{"formula": "Cu3TlS2", "sg": "Pbcn, no. 60", "xc": "AMSET without the carriers' screening of phonons (r2SCAN's bands fitted to HSE06's, with spin-orbit coupling)", "hole mobility at 900 K (AMSET) [cm²/(V s)]": 5, "peak thermoelectric power factor (PF) for holes calculated with AMSET at 900 K [μW/(cm K²)]": 11.0, "Seebeck coefficient calculated with AMSET at 900 K and a hole concentration of 10¹⁹ cm⁻³ [uV/K]": 431, "ZT_max (p-type, T = 900 K, κph assumed)": 0.60, "μh (AMSET, 900 K, second-best axis) [cm²/(V s)]": 4, "intrinsic hole–polar-phonon scattering rate at 900 K [per ps]": 313.8}
{"formula": "CdSrOS", "sg": "P63mc, no. 186", "case": "bands: hse06, direction: fastest, kelvin: 300, field: 100, length: 50", "xc": "ensemble Monte Carlo (on r2SCAN's valleys corrected by HSE06)", "peak electron drift velocity [10⁷ cm/s]": 1.91, "field required for 90% of maximum electron velocity [kV/cm]": 150, "electron vd (100 kV/cm) [10⁷ cm/s]": 1.24, "average electron energy at 100 kV/cm [eV]": 0.076, "mean electron velocity over the first 50 nm of travel (E = 100 kV/cm) [10⁷ cm/s]": 1.15, "longitudinal electron mobility (∥ E, Monte Carlo) [cm²/(V s)]": 190}
{"formula": "Lu2Ta3N4", "sg": "P63/mmc", "case": "compare: mixture", "xc": "LDA against the same mixture relaxed again", "LDA energy relative to the mixture of competing phases [meV/atom]": 27}
{"formula": "BaAl2Sb4", "sg": "C2/m", "xc": "r2SCAN+rVV10", "theoretical density [g/cm3]": 4.78, "energy relative to competing phases [meV/atom]": 110, "cohesive energy [eV per atom]": 3.40}
{"formula": "Cd3Ag", "sg": "Fm-3m, no. 225", "xc": "r2SCAN meta-GGA", "theoretical density [g/cm3]": 9.33, "energy relative to competing phases [meV/atom]": 56, "cohesive energy [eV per atom]": 1.51, "DOS at the Fermi level [per eV per atom]": 0.19}
{"formula": "MgPb4SeS4", "sg": "P3m1, no. 156", "xc": "r2SCAN+rVV10", "ΔHf [eV per atom]": -0.8}
{"formula": "Re2SiO6", "sg": "P-31m, no. 162", "case": "temperature: 300", "xc": "Boltzmann equation in the hybrid HSE06", "orientation-averaged phonon thermal conductivity at room temperature calculated with the HSE06 hybrid functional [W m-1 K-1]": 64.8, "κL along the lowest-κ direction at room temperature (HSE06, BTE) [W m-1 K-1]": 58.43, "lattice thermal conductivity anisotropy ratio κ_max/κ_min at room temperature (BTE, HSE06)": 1.16, "mean relative phonon linewidth at room temperature (BTE, HSE06) [%]": 0.33, "HSE06 BTE fraction of phonon thermal conductivity arising from intermode tunneling at room temperature [%]": 0.27}
{"formula": "Sn3Co4LaSb9", "sg": "R3, no. 146", "case": "temperature: 600, bands: hse06, carriers: electrons, doping: 19", "xc": "AMSET without the carriers' screening of phonons (r2SCAN's bands fitted to HSE06's, with spin-orbit coupling)", "AMSET electron drift mobility at T = 600 K [cm²/(V s)]": 44, "AMSET electron mobility along the second-best axis at 600 K [cm²/(V s)]": 45, "ratio of POP to total scattering rate for electrons in the pristine crystal at T = 600 K [%]": 94, "electron POP scattering rate at 600 K (undoped crystal) [per ps]": 51.9, "μe (n = 10¹⁹ cm⁻³, 600 K, AMSET) [cm²/(V s)]": 41, "AMSET n-type conductivity at 600 K for n = 10¹⁹ cm⁻³ [S/cm]": 68}
{"formula": "Sc3Cu5Se7", "sg": "P3, no. 143", "case": "temperature: 300, bands: hse06, carriers: electrons, doping: 19", "xc": "AMSET without the carriers' screening of phonons (r2SCAN's bands fitted to HSE06's, with spin-orbit coupling)", "S (AMSET, ne = 10¹⁹ cm⁻³, T = 300 K) [uV/K]": -364, "maximum n-type power factor at room temperature (AMSET) [μW/(cm K²)]": 7.4, "AMSET-calculated best-axis power factor (PF) at room temperature, maximized over electron concentration [μW/(cm K²)]": 8.1, "n-type power factor anisotropy at room temperature (AMSET, best-axis peak over worst-axis value at the same doping)": 1.2, "zT_max (n-type, 300 K, assumed κ_lat)": 0.20}
{"formula": "Ga3Rh", "sg": "Cmcm, no. 63", "case": "(112) facet", "xc": "r2SCAN meta-GGA", "WF [eV]": 4.3}
{"formula": "PdAsP", "sg": "Cc, no. 9", "case": "(010) facet", "xc": "r2SCAN meta-GGA", "surface formation energy [J/m2]": 1.2}
{"formula": "MoFeO3", "sg": "R-3, no. 148", "xc": "HSE06, on the structure from r2SCAN+U", "high-frequency dielectric constant": 8.21}
{"formula": "CuAgB2Se4", "sg": "P2221, no. 17", "case": "temperature: 900, bands: hse06, carriers: electrons, doping: 19", "xc": "AMSET without the carriers' screening of phonons (r2SCAN's bands fitted to HSE06's, with spin-orbit coupling)", "S (AMSET, ne = 10¹⁹ cm⁻³, T = 900 K) [uV/K]": -336, "maximum n-type power factor at 900 K (AMSET) [μW/(cm K²)]": 10.6, "AMSET-calculated best-axis power factor (PF) at 900 K, maximized over electron concentration [μW/(cm K²)]": 19.1, "n-type power factor anisotropy at 900 K (AMSET, best-axis peak over worst-axis value at the same doping)": 6.3, "zT_max (n-type, 900 K, assumed κ_lat)": 0.66}
{"formula": "MnGeAs2", "sg": "I-42d", "xc": "Meep, on r2SCAN+rVV10 with the gap of HSE06", "extinction ratio of the wire-grid polariser at a wavelength of 365 nm [dB]": 36.6, "wire-grid transmittance T at λ = 365 nm [%]": 62}
{"formula": "MgNa6Cl8 Suzuki phase", "xc": "a learned potential, at 300 K with vibrations, on a structure that the potential relaxed and DFT didn't", "vibrationally corrected equilibrium volume at room temperature (machine learning interatomic potential) [Å^3/atom]": 23.45}
{"formula": "In2Si2O7", "sg": "Fd-3m", "xc": "r2SCAN meta-GGA", "theoretical density [g/cm3]": 6.30, "energy relative to competing phases [meV/atom]": 113, "cohesive energy [eV per atom]": 5.49, "observed": "In2Si2O7 (C2/m): density 5112 kg/m³"}
{"formula": "3R-copper(I) gallium oxide", "case": "temperature: 300, mass of: Ga, mass: 27.0", "xc": "Boltzmann equation in r2SCAN+U, with Ga's mass set to 27", "fraction of κL due to wave-like tunneling at room temperature from the r2SCAN+U Boltzmann transport equation with one element's atomic mass altered [%]": 0.63, "τ_4ph⁻¹/τ_tot⁻¹ of heat-carrying modes (300 K, BTE, r²SCAN+U, modified mass for one element) [%]": 13.6, "phonon mean free path at 50% cumulative lattice thermal conductivity at room temperature (BTE, r2SCAN+U, one element's mass changed) [nm]": 44.6, "κL along a at room temperature (r2SCAN+U BTE, one element's mass changed) [W m-1 K-1]": 31.76, "b-axis κL at room temperature (r2SCAN+U, phonon BTE, one element's mass altered) [W m-1 K-1]": 31.76, "κL along c at room temperature (r2SCAN+U BTE, modified mass for one element) [W m-1 K-1]": 45.78}
{"formula": "LaSiP3", "sg": "Pna21", "case": "temperature: 300", "xc": "Boltzmann equation in r2SCAN", "direction-averaged lattice contribution to the thermal conductivity at room temperature from Boltzmann transport theory at the r2SCAN level [W m-1 K-1]": 5.49, "minimum over directions of the r2SCAN lattice thermal conductivity (LTC) at room temperature [W m-1 K-1]": 2.85, "κL,max/κL,min (r2SCAN, 300 K)": 2.9, "mode-averaged phonon linewidth normalized by frequency at room temperature with the r2SCAN meta-GGA [%]": 0.9, "off-diagonal share of the lattice thermal conductivity at room temperature from r2SCAN Boltzmann transport [%]": 3.14}
{"formula": "Co10Al3B8", "sg": "Immm", "xc": "r2SCAN meta-GGA", "G-modulus [GPa]": 138, "Young's modulus [GPa]": 347}
{"formula": "CsKAs", "sg": "P4/mbm", "xc": "Boltzmann equation in r2SCAN+rVV10", "average relative linewidth ⟨Γ/ω⟩ at room temperature from the r2SCAN phonon Boltzmann equation [%]": 7.57}
{"formula": "ZrNbO3N", "sg": "Pca21", "xc": "HSE06, of the electrons alone, at long wavelengths", "refractive index anisotropy (Δn)": 0.112, "refractive index": 2.544}
{"formula": "Ti2AlC", "sg": "R-3m", "xc": "r2SCAN meta-GGA", "K0 [GPa]": 145, "observed": "Ti2AlC (MAX phase, P63/mmc): bulk modulus 144 GPa"}
{"formula": "Ru4Co2V2Ta3TiCaSb7", "sg": "R3m, no. 160", "xc": "r2SCAN meta-GGA", "ΔHf [eV per atom]": -0.5}
{"formula": "platinum diarsenide", "sg": "Pa-3, no. 205", "case": "carriers: holes, per-atom: 0.1", "xc": "r2SCAN meta-GGA", "superconducting critical temperature Tc at a hole concentration of 0.1 per atom in r2SCAN [K]": 0.8, "superconducting critical temperature Tc at a hole doping of 0.1 per atom (anisotropic theory, r2SCAN) [K]": 0.8, "electron-phonon coupling strength calculated with r2SCAN at a hole concentration of 0.1 per atom": 0.40, "r2SCAN ωln for hole doping of 0.1 per atom [meV]": 18.6}
{"formula": "LuFe3CoAs12", "sg": "R-3", "xc": "r2SCAN meta-GGA", "theoretical density [g/cm3]": 7.70, "energy relative to competing phases [meV/atom]": 43, "cohesive energy [eV per atom]": 3.68}
{"formula": "TiGaS2", "sg": "P63/mmc, no. 194", "xc": "r2SCAN meta-GGA", "mean atomic volume [Å^3/atom]": 20}
{"formula": "Ni3TiH", "sg": "Pm-3m, no. 221", "xc": "r2SCAN meta-GGA", "maximum on-site magnetic moment [μB]": 0.34, "magnetic polarization J [T]": 0.23, "modulus of the electron spin polarization P(EF) [%]": 86, "energy of the lowest non-ferromagnetic order relative to the ferromagnetic state [meV per magnetic atom]": 32}
{"formula": "MoNCl", "sg": "Pmmn", "xc": "r2SCAN meta-GGA", "ΔHf [eV per atom]": -0.7}
{"formula": "dimolybdenum nitride", "sg": "I41/amd, no. 141", "xc": "r2SCAN meta-GGA", "ΔHf [eV per atom]": -0.3, "observed": "formation enthalpy -69.61 kJ/mol (powder, 298 K, combustion calorimetry)"}
{"formula": "InCs6Sb3", "sg": "P21/m, no. 11", "case": "temperature: 300", "xc": "r2SCAN+rVV10", "LTC in the direction of easiest heat flow at room temperature from the phonon Boltzmann equation at the r2SCAN level [W m-1 K-1]": 0.35, "isotropic average of the lattice thermal conductivity tensor at room temperature without isotopic disorder (phonon Boltzmann equation, r2SCAN meta-GGA) [W m-1 K-1]": 0.31, "τ_4ph⁻¹/τ_tot⁻¹ for heat-carrying modes (r2SCAN-BTE, T = 300 K) [%]": 15.0, "phonon mean free path at which the normalized cumulative κL reaches 0.5 (BTE with r2SCAN, T = 300 K) [nm]": 9.5, "r2SCAN phonon thermal conductivity in the a direction at room temperature from Boltzmann transport theory [W m-1 K-1]": 0.30, "lattice thermal conductivity along the b axis at room temperature (BTE, r2SCAN) [W m-1 K-1]": 0.35}
{"formula": "HfTe2O6", "sg": "Pa-3, no. 205", "xc": "G0W0 with spin-orbit coupling", "calculated bandgap [eV]": 5.7}
{"formula": "Y2SbO8As", "sg": "P2/c, no. 13", "xc": "r2SCAN meta-GGA", "magnetic moment per atom [μ_B/atom]": 0.0}